First-principles data

Ba<sub>2</sub>AlTaO<sub>6</sub> (barium aluminum tantalum oxide) [P4/mmm, tetragonal], +3.6% shear strain between [100] and [001] | HSE06@PBE | calculated minimum vertical band gap: 3.111 eV
CoFe [P-3m1] | PBEsol (remark: doubtful) | DOS within ~0.4 eV of E<sub>F</sub>: 1.335 states/eV per atom | largest atomic spin magnetic moment: 1.422 Bohr magnetons [experiment: Fe0.5Co0.5 (alloy): ordered moment = 2.9 μB (for Fe, neutron diffraction)]
BSc<sub>3</sub>Sn [Pm-3m, cubic], -2% uniaxial strain along [111] | PET-OMat-S (machine-learned potential) (remark: without LO-TO splitting) | ω<sub>max</sub>(Γ): 504 1/cm
SnO<sub>2</sub> (tin oxide) [P6<sub>2</sub>22, hexagonal], on the lattice of TiO2 | HSE03 | calculated band gap: 3.7 eV [experiment: unstrained SnO2 (phase not stated): band gap = 3.6 eV (bulk, approximate)]
delta-MoN [P6<sub>3</sub>mc, hexagonal], -1% biaxial strain in the (0001) plane | PET-OMat-S (machine-learned potential) | V/N: 10 Å3/atom [experiment: unstrained MoN (P63mc): volume = 10.01 Å³/atom (diffraction)]
InSi [I-4m2, tetragonal] | LDA | V/N: 20 Å3/atom
O<sub>4</sub>SiSn [P2, monoclinic] | PBEsol | electron effective mass: 0.48 mₑ
Al<sub>3</sub>In intermetallic [Pm-3m, cubic], -0.75% biaxial strain in the (111) plane | LDA | DOS within ~0.2 eV of E<sub>F</sub>: 0.435 states/eV per atom | average Fermi velocity: 12.28 10⁵ m/s | strain energy per atom: 0.554 meV/atom | average in-plane normal stress (+ tensile, − compressive): -0.760 GPa
Cu<sub>2</sub>HgSiTe<sub>4</sub> [Aem2, orthorhombic] | r2SCAN+D3(BJ) | electron effective mass: 0.06 mₑ
CaF2-type NiSi<sub>2</sub> | PBE | DOS within ~0.2 eV of E<sub>F</sub>: 0.300 states/eV per atom | average Fermi velocity: 6.835 10⁵ m/s
CGeSn<sub>2</sub> [R3m, rhombohedral] | PBEsol | ΔH<sub>f</sub>: 0.6 eV per atom
V<sub>3</sub>Mn intermetallic [Cmmm, orthorhombic] | PET-OMAD-S (machine-learned potential) | V/N: 12 Å3/atom
SrZnSn<sub>2</sub>O<sub>6</sub> (strontium zinc tin oxide) [R3, rhombohedral], on the lattice of ZnCdSn2O6 | HSE06 | calculated minimum vertical band gap: 3.710 eV
LiCdBi intermetallic [F-43m, cubic] | PBEsol | lowest optical phonon frequency at Γ (imaginary shown as negative): 112.3 1/cm
In<sub>2</sub>Ga<sub>2</sub>AlSb<sub>5</sub> (indium gallium aluminum antimonide) [C2, monoclinic] | PBEsol (remark: doubtful: it relaxed to a cell whose proportions differ from the given one's by over 8%) | calculated band gap: 0.0 eV
Ge<sub>5</sub>STe<sub>4</sub> [Cm, monoclinic] | r2SCAN | directional harmonic mean hole mass ⟨1/m<sub>h</sub>*⟩⁻¹: 0.270 mₑ
CdSeSnTe [R3m, rhombohedral] | LDA | ΔH<sub>f</sub>: -0.3 eV per atom
GeN<sub>8</sub>Si<sub>2</sub>Sn<sub>3</sub> [Pm, monoclinic], +2% biaxial strain in the (100) plane | PBE | strain energy per atom: 7.962 meV/atom | average in-plane normal stress (+ tensile, − compressive): 4.687 GPa
GaSbO4 [P3121] | PBE | static dielectric constant κ: 7
CdZnO<sub>2</sub> (cadmium zinc oxide) [P-4m2, tetragonal], +1.5% shear strain between [110] and [001] | WC | strain energy per atom: 0.259 meV/atom | τ<sub>shear</sub>: 0.460 GPa
CInN<sub>2</sub>Ti<sub>2</sub> [Cm, monoclinic], +1% uniaxial strain along [100] | PET-OMat-S (machine-learned potential) | V/N: 11 Å3/atom
GeYSbS4 [I-4m2], on the lattice of GeBiSbS4 | PBEsol | average distance from each atom to its closest neighbor: 2.689 angstrom | ⟨d<sub>NN</sub>⟩ (Y site, 6-fold coordination): 2.729 angstrom
rock-salt HgTe [Fm-3m] | PBEsol | B<sub>0</sub>: 60 GPa [experiment: HgTe (4-coordinated): bulk modulus = 42.3 GPa]
Al<sub>4</sub>As<sub>3</sub>Sb [Amm2, orthorhombic], on the lattice of Ga4As3Sb | GFN1-xTB (tight binding) | B<sub>0</sub>: 35 GPa
Al<sub>5</sub>As<sub>2</sub>P<sub>2</sub>Sb [I-4m2, tetragonal] | SCAN | electron effective mass: 0.36 mₑ
tr3-CaSi<sub>2</sub> | PBEsol | lowest optical phonon frequency at Γ (imaginary shown as negative): 169.0 1/cm
CuAu-ordered AlGaN<sub>2</sub> | LDA | lowest optical phonon frequency at Γ (imaginary shown as negative): 258.3 1/cm | mean clamped-ion dielectric constant: 5.076 [experiment: Al0.5Ga0.5N (alloy, P63mc): electronic permittivity = 4.4 (film, in the basal plane, infrared ellipsometry)]
cubic perovskite AlLaO<sub>3</sub>, +3.38% shear strain between [001] and [110] | r2SCAN | electron effective mass: 0.55 mₑ
Hf<sub>2</sub>MoN<sub>3</sub> (hafnium molybdenum nitride) [P-3m1, trigonal] | PBEsol | DOS within ~0.2 eV of E<sub>F</sub>: 0.439 states/eV per atom
double perovskite BiCs<sub>2</sub>I<sub>6</sub>Na, +0.75% biaxial strain in the (111) plane | r2SCAN | calculated band gap: 2.5 eV
TiMoN (titanium molybdenum nitride) [Fdd2, orthorhombic] | PBEsol | V/N: 12 Å3/atom
Cu<sub>2</sub>O (copper oxide) [Pn-3m, cubic], +1.5% shear strain between [001] and [110] | PBE | electron effective mass: 0.92 mₑ [experiment: unstrained Cu2O (cuprite, Pn-3m): electron mass = 1 m_e (single crystal, 1.2 K, magneto-absorption up to 32 T with exciton level fit)]